formula & symmetry & system & method & atomic volume [Å^3/atom] & measured \\
\hline
Ge3SiO8 & P2 & +1% biaxial strain in the (001) plane & r2SCAN & 8.9 & - \\
AgAl$_{2}$LiPd$_{4}$ & R$\bar{3}$m, rhombohedral & - & PET-OMat-S (machine-learned potential) & 14.6 & - \\
AgInAsCl & I212121 & -2% biaxial strain in the (001) plane & PET-OMat-S (machine-learned potential) & 29.4 & - \\
Mo$_{3}$N$_{4}$W & P2/m, monoclinic & ε_[010] = +1%, uniaxial & PBEsol & 9.9 & - \\
CuNi$_{2}$Sn & F$\bar{4}$3m, cubic & 6 GPa & PBEsol & 12.6 & CuNi2Sn (Fm-3m) at ambient pressure: volume = 13.05 Å³/atom (diffraction) \\
HfO$_{6}$Sr$_{2}$Zr & P4/mmm, tetragonal & - & SevenNet-l3i5 (machine-learned potential) & 14.5 & - \\
AlN$_{2}$Sc & P3m1, trigonal & - & PBE & 12.5 & - \\
NbP$_{3}$Ta$_{2}$ & Pmc2$_{1}$, orthorhombic & - & MACE-MPA-0 (machine-learned potential) & 16.0 & - \\